{"formula": "Sc15HfIrSi15O56", "sg": "C2", "xc": "r2SCAN", "E_f [eV/atom]": -3.29}
{"formula": "BaAs2", "sg": "P2_1/c", "xc": "r2SCAN+rVV10", "cell volume per atom [Å³ per atom]": 29.9, "measured": "BaAs2 (Pc): volume = 28.99 Å³/atom (diffraction)"}
{"formula": "B20 CoGe", "sg": "P213", "xc": "r2SCAN", "B_0 [GPa]": 154}
{"formula": "Mg5PtV12O36", "sg": "P-1", "case": "no spin", "xc": "r2SCAN", "ρ_calc [g/cc]": 4.11, "cohesive energy E_c [eV/atom]": 5.74}